First-principles data

SevenNet-l3i5 (machine-learned potential) gives Ca6SnSiO2 [P4/mmm] (-2.4% biaxial strain in the (110) plane) an average volume per atom of 21.3 Å3/atom.
hybrid DFT (HSE06) predicts that Cs2Rb2KCuP2 [R-3m] has a density of 3.623 g/cm3, a nearest-neighbor distance averaged over all atoms of 3.051 Å, a unit cell dimension a of 5.992 Å, a lattice parameter c of 26.59 Å and a mean first-shell distance ⟨R⟩ for the P site of 2.264 Å.
DFT (LDA) gives Y3Ni2MnAl3 [P-62m] (spins parallel) a total magnetic moment per atom of 0.23 Bohr magnetons per atom.
DFT (r2SCAN) predicts that VCoSi [F-43m] has an average volume per atom of 13.0 Å3/atom. In the lab, VCoSi (Pnma) shows a volume of 12.23 Å³/atom (293 K, diffraction).
LC-ωPBE predicts that MgGa2SiAs4 [Fmm2] has a calculated bandgap energy of 6.02 eV.
HSE12+SOC gives PtCdIn [P4/nmm] a DOS near E_F (about ±0.2 eV) of 0.396 states/eV per atom.
MACE-MPA-0 (machine-learned potential) predicts that RbCrS2O8 [P-3] has a frequency of the lowest Γ-point optical mode (negative values denote imaginary frequencies) of 61.70 1/cm.
r2SCAN+D3(BJ) gives Sr3Ta2TiO9 [P-3m1] (-1.6% uniaxial strain along [11-20]) an average volume per atom of 12.6 Å3/atom.
DFT (r2SCAN) predicts that Tl3GaAlSb5 [Imm2] (+1.6% biaxial strain in the (010) plane) has an average volume per atom of 34.6 Å3/atom.
r2SCAN+rVV10 predicts that ordered Ti5Ta0.5Nb0.5 [C2/m] (+1.2% biaxial strain in the (001) plane) has a DOS near E_F (about ±0.4 eV) of 1.455 states/eV per atom, a strain energy per atom of 0.818 meV atom⁻¹ and an average in-plane stress (σ_xx + σ_yy)/2 (tensile > 0) of 0.553 GPa.
HSE06+D3 gives beta-O (at 0.5 GPa) (remark: doubtful: the pseudopotential, basis or grid may have caused an error) a calculated bandgap energy of 4.09 eV.
SevenNet-0 (machine-learned potential) gives SrInAgSSe2 [Cmcm] (remark: without LO-TO splitting) a highest optical phonon frequency at Γ of 218 1/cm.
DFT (r2SCAN) predicts that BaNaAlF6 [P312] (at 1.5 GPa) has a calculated direct band gap of 7.751 eV.
WC predicts that FePd2Ni [P2/m] (at 12 GPa) has a calculated bandgap energy of 0.00 eV.
DFT (r2SCAN) gives hexagonal Laves phase Mn2Co3Ge a ΔH_f of -0.19 eV/atom.
DFT-PBEsol gives CsIO3 [R3m] (-1.6% biaxial strain in the (0001) plane) an average volume per atom of 19.2 Å3/atom. Experiment gives unstrained CsIO3 (R3m) a volume of 20.37 Å³/atom (296 K, diffraction).